Computed values

## In6Sn (14-50) (space group R-3)
r2SCAN meta-GGA results
surface formation energy: 0.37 J m-2

## Ti2Mn4Al3 (space group P-3m1), (01-12) surface
r2SCAN meta-GGA results
electron work function: 3.71 eV

## Y4As3 (space group R-3m)
r²SCAN+D4 results
bulk modulus: 66 GPa

## LaAuTl2 (space group I4/mmm)
anisotropic Eliashberg theory in r²SCAN results
Tc (anisotropic Eliashberg, r2SCAN): 2.2 K

## LaMnGaO5 (space group Pbam)
r²SCAN+U results
bulk modulus: 179 GPa

## BiRhSe (space group P213)
phonons at Γ and the response to a field (r²SCAN) results
relative permittivity εr (static, AMSET input): 35.0
ħω_po: 20 meV

## CaNiAs2O7 (space group P-1), temperature: 300
Boltzmann equation in the hybrid HSE06 results
mean phonon Γ/ω (HSE06, 300 K): 5.2 %
coherence fraction κC/κL at 300 K (HSE06, BTE): 32.00 %

## Cu2MgSiSe3S (space group Cm)
r2SCAN meta-GGA results
ion-clamped dielectric constant (r²SCAN): 6.90

## hexagonal close-packed nickel
r2SCAN meta-GGA results
maximum local magnetic moment: 0.79 μ_B
saturation magnetisation μ_0M_s: 0.80 T
magnitude of the spin polarisation of the Fermi-level density of states: 81 %
E(lowest non-FM order) − E(FM): 39 meV per magnetic atom
expt.: Ni (Fm-3m): ordered moment = 0.6 μB (for Ni, reduced to saturation at 0 K); Ni (phase not stated): saturation magnetisation = 0.63 T (138 K)

## InSbTe2 (space group R3m)
Boltzmann equation in r²SCAN+rVV10 results
proportion of κL due to wave-like phonon tunnelling at 300 K (Boltzmann equation, r2SCAN): 16.61 %
r2SCAN Boltzmann-equation mean phonon linewidth relative to frequency at 300 K: 4.71 %

## PrBi3Se6 (space group P21/m)
r²SCAN+rVV10 results
E_f: -0.88 eV per atom

## BaLa2O4 (space group Pnma)
DD-RSH-CAM with spin-orbit coupling results
calculated bandgap energy: 5.66 eV